Calculated properties

We ran GGA-PBEsol on an Ir₂ZnB₂(101) slab [I4/mmm, no. 139] (8.6 Å film) and found that its calculated E_gap is 0.0 eV.
We ran r2SCAN meta-GGA on a sheet of alpha-PtO2 [P-3m1] (2 layers) and found that its calculated E_gap is 1.8 eV. As measured, PtO2 (P-3m1) has a band gap of 1.3 eV (film, optical).
When Mo₃Se₄ [R-3m, no. 166] is calculated with PBE+D3(BJ), the calculated E_gap is 0.0 eV. In the lab, Mo3Se4 (Chevrel phase, R-3) shows a band gap of 0 eV (a metal, no gap).
We ran WC on In5Ga3P3Sb5 [Pm] and found that its calculated E_gap is 0.0 eV.
When the (100) surface of rutile TiO2 [P42/mnm] (4.6 Å film) is calculated with GGA-PBE, the calculated E_gap is 3.2 eV. When bulk TiO2 (rutile, P42/mnm) is measured, the band gap is 3.03 eV.
We ran HSE06@PBE on a HfSnO₄(100) slab [Cmmm, no. 65] (6.8 Å film) and found that its calculated E_gap is 3.4 eV.
We ran revPBE on PtPdSe4 [P21/c] and found that its calculated E_gap is 0.2 eV.
We ran r2SCAN meta-GGA on an atomically thin sheet of TaS₂ and found that its calculated E_gap is 0.0 eV.
We ran revTPSS on the (010) surface of InAl2AsSb2 [Cm] (8.7 Å film) and found that its calculated E_gap is 0.9 eV.
When AlInP2 [P-4m2] is calculated with MS2, the calculated E_gap is 1.9 eV. When Al0.5In0.5P (alloy, F-43m) is measured, the smallest direct gap is 2.69 eV (film, 5 K).
When a CuSnO₂(100) slab [I4mm, no. 107] (5.8 Å film) is calculated with GGA-PBEsol, the calculated E_gap is 0.0 eV.
When a Cd₂HgS₂Se(11-20) slab [P3m1, no. 156] (4.3 Å film) is calculated with HSE06@PBE, the calculated E_gap is 2.5 eV.